Computed values

| Compound | Symmetry | System | Theory | Remark | Result | experimental value |
|---|---|---|---|---|---|---|
| Ag₅Hg | P3m1, no. 156 | Au_Ag (site 6 of 10), 10% Au | DFT (PBE) | - | near-Fermi-level density of states (DOS, window half-width ≈ 0.4 eV) 0.273 states/eV per atom | - |
| Cd₄SSe₂Te | Pm, no. 6 | neutral Te_Se (site 2 of 2), under -1% of biaxial strain in the (001) plane (on the ordered crystal's own axes), 32-atom cell, from the pure elements | rSCAN | doubtful: it includes the strain energy of another functional's geometry | defect formation enthalpy ΔH_f 0.63 eV | - |
| 2H-WS2 | P63/mmc | sheet, 1 layer | GLLB-SC | - | calculated energy band gap 2.53 eV | WS2 (2H monolayer, P63/mmc): optical gap = 2.02 eV (monolayer, film, 80 K, photoluminescence) |
| (100)-oriented ordered Cd₀.₅Zn₀.₅O surface | Pmn2₁, no. 31 | 5.1 Å film | HSE06@PBE | - | electron affinity χ 4.57 eV | - |
| WNb₃S₇Se | P3m1, no. 156 | neutral V_S (site 3 of 7), 36-atom cell, from the pure elements | PBE+D3(BJ) | - | defect formation enthalpy ΔH_f 2.79 eV | - |
| (112̄0)-oriented ordered ZnSe₀.₅Te₀.₅ surface | P3m1, no. 156 | 10.3 Å film | DFT (LDA) | - | valence band maximum below the vacuum level 5.57 eV | - |
| Ga₂InN₃ | P3̄m1, no. 164 | neutral Fᵢ, 24-atom cell, from the pure elements | SevenNet-0+D3(BJ) (machine-learned potential) | - | defect formation enthalpy ΔH_f 0.35 eV | - |
| silicon carbide (SiC) | Imm2, no. 44 | neutral C_Si, under +2.25% of biaxial strain in the (110) plane, 32-atom cell | rVV10 | - | calculated width of the largest electronic gap close to E_F 1.445 eV; calculated E_LUMO − E_HOMO 1.445 eV | undoped SiC (6H, P63mc): band gap = 3.0 eV (300 K) |
| (112̄0)-oriented delafossite PtCoO₂ surface | - | 8.4 Å film | DFT (PBEsol) | - | vacuum work function 4.74 eV | - |
| α-stannous oxide | - | 2D sheet, 2 layers | PBE+D3(BJ) | - | cleaving energy 0.57 J/m2 | - |
| CoPt₂Ni | Pmmm, no. 47 | - | DFT (PBEsol) | - | unit-cell parameter a 2.666 Å; lattice constant b 3.620 Å; lattice constant c 5.336 Å | - |
| AlGaB₂As₄ | P4̄2m, no. 111 | - | PET-MAD-S 1.6 (machine-learned potential) | - | Hill shear modulus 66.49 GPa; E_Hill 160.3 GPa; highest zone-center phonon frequency of the computed cell 609.6 cm^-1; ν (Hill average) 0.205; theoretical Vickers hardness (H_v, empirical model) 10.04 GPa; longitudinal acoustic velocity (polycrystalline average) 6.108 km/s | - |
| TiFe | Pm-3m | (110) surface, 16.5 Å film | DFT (r2SCAN) | - | γ_surf 2.91 J/m2 | - |
| ordered Sb₂S₁.₅Se₁.₅ | Pmc2₁, no. 26 | 2D sheet, 2 layers | r2SCAN+D4 | doubtful | valence band maximum below the vacuum level 5.21 eV | - |
| ZrTi3Si8 | Amm2 | neutral Si vacancy (next to 6 Si, 4 Ti and 2 Zr), 36-atom cell, from the pure elements | PET-OMAD-S (machine-learned potential) | - | defect formation enthalpy ΔH_f 1.27 eV | - |
| NbWMo | Cmcm, no. 63 | - | PET-OMat-S (machine-learned potential) | - | volume per atom 16.7 Å³ per atom | - |